First-principles data

1. tantalum oxide (Ta2O5) in C2/m, P = 12 GPa: PET-OMAD-S (machine-learned potential) atomic volume 13 Å³ per atom [experiment: Ta2O5 (Pmmm) at ambient pressure: volume = 12.73 Å³/atom (diffraction)]